{"formula": "GaAlO3", "sg": "Cm", "xc": "ωB97X", "computed band gap [eV]": 9.76, "expt.": "GaAlO3 (alloy, R-3c): band gap 6.45 eV (film, XPS energy-loss onset)"}